Task: estimate the LDA result for gold dioxide in #227 (remark: doubtful).
Answer: mean density of states in a window of roughly ±0.4 eV centred on E_F 0.917 states/eV per atom

Q: What does PBEsol give for TiHf2NbO8 in #47 (ε_biax = +1.2% in the (100) plane)?
A: The theoretical bandgap energy is 0.0 eV.

As measured, unstrained LaCo2P2 (tetragonal, I4/mmm) has a saturation moment per atom of 0.156 μB (magnetic measurement).
Task: estimate the PBEsol result for ThCr2Si2-type LaCo2P2 (constrained to the SrCo2P2 lattice).
Answer: magnetic moment per atom 0.1 Bohr magnetons per atom

Task: estimate the PBE result for ordered Hg0.5Zn0.5Se0.5Te0.5 in #156 (constrained to the CdZnSeTe lattice).
Answer: lowest zone-center optical phonon frequency (negative if imaginary) 32.23 cm^-1

Q: What does r²SCAN+rVV10 give for cinnabar mercury(II) telluride?
A: The lowest zone-center optical phonon frequency (negative if imaginary) is 23.48 cm^-1.

Task: estimate the PBE result for ordered Ba0.5Ca0.5TiO3 in #25.
Answer: V/N 13 Å^3/atom

As measured, MoSSe (P3m1) has an optical gap of 1.78 eV (film, 1 layer, 0 K, photoluminescence of the neutral exciton).
Task: estimate the revTPSS result for 3R-MoSSe in #160.
Answer: theoretical bandgap energy 0.7 eV

Task: estimate the r2SCAN result for LaScTa2O8 in P2.
Answer: formation energy -3.5 eV per atom